[DFT-r2SCAN] orthorhombic UO3 (uranyl oxide) (Cmcm): volume = 20.0 Å³/atom; vs lab value: UO3 (Pm-3m): volume 18.06 Å³/atom (diffraction)
[DFT-r2SCAN] monoclinic KMnO4 (potassium manganate(VII)) (C2/c), without spin polarization: volume = 15.5 Å³/atom; vs lab value: KMnO4 (Pnma): volume 16.20 Å³/atom (diffraction)